DFT results

ordered Mg0.25Cd0.5Hg0.25Se in No. 121 (-1.2% biaxial strain in the (001) plane) was studied in DFT-PBEsol, where its calculated band-gap energy equals 0.60 eV.

BaBiSbO6 in No. 149 was studied in DFT-HSE06, where its calculated band-gap energy equals 3.26 eV.

Within DFT (LDA), Ca3CdF4Cl4 in No. 6 (remark: doubtful: it includes the strain energy of another functional's geometry) is found to have a formation energy per atom of -2.98 eV per atom.

Within DFT-PBEsol, Pt2Cd3 in No. 164 is found to have an elastic stiffness coefficient c33 of 239.0 GPa, an elastic stiffness coefficient c44 of 24.45 GPa, a Poisson's ratio ν_H in the Hill approximation of 0.393, a longitudinal wave velocity of the polycrystalline aggregate of 3.551 km s⁻¹, a polycrystalline shear wave velocity of 1.493 km s⁻¹ and a Debye temperature from elastic constants of 187.2 K.

ordered MgS0.25Se0.75 in No. 221 (-1.5% uniaxial strain along [001], other dimensions held) was studied in DD-r²SCANH, where its calculated band-gap energy equals 3.41 eV.

Within B1WC, GaSn3C3N in No. 6 is found to have a calculated minimum direct band gap of 1.471 eV.

PdCuGa2 in P4/mmm (on the lattice of PdCuAl2) was studied in optB88-vdW (remark: doubtful), where its average electron speed at the Fermi level equals 10.09 10⁵ m/s.

BaZrO3 in I4/mcm (-1.5% biaxial strain in the (001) plane) was studied in DFT-PBEsol, where its mean atomic volume equals 14.3 Å^3/atom. When unstrained BaZrO3 (Pm-3m) is measured, the volume is 14.73 Å³/atom (diffraction).

Within DFT-PBEsol, MoGeSi in No. 123 is found to have a bulk elastic modulus of 199 GPa.

Within DFT (LDA), SnPbSeTe in No. 31 is found to have a mean atomic volume of 28.9 Å^3/atom.

Within DFT-r2SCAN, ordered Nb2CSe0.5S0.5Te in No. 8 is found to have a mean density of states in a window of roughly ±0.2 eV centred on E_F of 0.161 states/eV per atom.

Within optB88-vdW, Ga3Al3TeSe2S3 in No. 157 is found to have an enthalpy of mixing ΔH_mix from the P3m1 end members GaAlTeS and GaAlSeS of -1.136 meV per atom.